Simulation summary

DFT (r2SCAN) run on CaLa5Sn3 [P63/mcm] finished: volume = 32 Å³ per atom
r2SCAN+rVV10 run on ScTiSb [P4/nmm] finished: volume = 21 Å³ per atom
optB86b-vdW run on InI [Cmcm] finished: volume = 36 Å³ per atom [observed: volume = 37.35 Å³/atom (diffraction)]
DFT (r2SCAN) run on YFeSi [P4/nmm] finished: volume = 18 Å³ per atom
DFT (r2SCAN) run on Sr₂AlO₃Br [P4/nmm] finished: volume = 16 Å³ per atom
DFT (r2SCAN) run on LaNiN3 [C2/m] finished: volume = 16 Å³ per atom
DFT (r2SCAN) run on G-phase Ta₆Co₁₆Si₇ finished: volume = 12 Å³ per atom
DFT (r2SCAN) run on Ti₇SiN₈ [Fm-3m] finished: volume = 9 Å³ per atom
DFT (r2SCAN) run on CuMg₇In₈F₄₀ [P-1] finished: volume = 13 Å³ per atom
DFT (r2SCAN) run on B₄C [Cm] finished: volume = 7 Å³ per atom
DFT (r2SCAN) run on ordered CsSe₀.₅S₀.₅ [P31m] finished: volume = 43 Å³ per atom
r2SCAN+rVV10 run on Tl2Cu2SnS4 [Fmm2] finished: volume = 22 Å³ per atom [observed: Tl2Cu2SnS4 (Ibam): volume = 22.58 Å³/atom (175 K, diffraction)]
DFT (r2SCAN) run on Lu5C2Cl9 [P-1] finished: volume = 21 Å³ per atom
DFT (r2SCAN) run on Ca₂Fe₂N₃ [C2/m] finished: volume = 13 Å³ per atom
r2SCAN+rVV10 run on Rb2SnAs2 [Ibam] finished: volume = 36 Å³ per atom [observed: volume = 36.15 Å³/atom (diffraction)]
hybrid DFT (HSE06) run on CaB₂C₂ [I4/mcm] finished: volume = 11 Å³ per atom